Simulation summary

r2SCAN meta-GGA gives Sb2S2Te (I4/mmm) (at 1.5 GPa) a volume of 25.0 Å³/atom.
r²SCAN+D3(BJ) predicts that YSc2InN4 (I4/mmm, no. 139) has a volume of 12.5 Å³/atom.
MACE-MPA-0 (machine-learned potential) gives layered perovskite KLaTiO4 a volume of 14.6 Å³/atom. In the lab, it shows a volume of 14.20 Å³/atom (298 K, diffraction).
GFN1-xTB (tight binding) gives TiO2-II (Pbcn, no. 60) (-1.5% [001] uniaxial strain) a volume of 9.1 Å³/atom. When unstrained TiO2 (P42/mnm) is measured, the volume is 10.38 Å³/atom (diffraction).
BLYP predicts that cubic HfO2 (Fm-3m, no. 225) has a volume of 11.3 Å³/atom. Measurements on it find a volume of 11.15 Å³/atom (diffraction).
MACE-MPA-0 (machine-learned potential) predicts that half-Heusler YNiBi has a volume of 22.9 Å³/atom.
DFT (PBE) gives TiWN (P31m, no. 157) (-2.4% biaxial strain parallel to (0001)) a volume of 11.9 Å³/atom.
MACE-MPA-0 (machine-learned potential) gives In4AlP2Sb3 (Imm2, no. 44) (+1% biaxial strain parallel to (001)) a volume of 30.7 Å³/atom.
DFT (PBEsol) predicts that B1 CaS has a volume of 22.4 Å³/atom. In the lab, it shows a volume of 23.03 Å³/atom (diffraction).
DFT (PBEsol) gives RuNiSi4 (R-3m, no. 166) a volume of 13.9 Å³/atom.
PET-MAD-S 1.6 (machine-learned potential) gives SnGe2Se3 (P-3m1, no. 164) (+1% biaxial strain parallel to (0001)) a volume of 24.3 Å³/atom.
SevenNet-0 (machine-learned potential) gives Ge4SnS3Te2 (I4mm, no. 107) a volume of 25.4 Å³/atom.
PBE+D4 predicts that In4Ga2As3Sb3 (Amm2, no. 38) has a volume of 24.4 Å³/atom.
DFT (PBEsol) gives NiAs-type PtSn (-1% [11-20] uniaxial strain) a volume of 20.2 Å³/atom. When unstrained PtSn (P63/mmc) is measured, the volume is 19.81 Å³/atom (diffraction).
DFT (PBEsol) gives matlockite-type BaFI (P4/nmm) (-0.8% uniaxial strain along [100]) a volume of 27.7 Å³/atom. In experiments on unstrained BaFI (P4/nmm), the volume is 28.74 Å³/atom (diffraction).
EAM (force field) predicts that AgCo (P-6m2, no. 187) has a volume of 14.3 Å³/atom.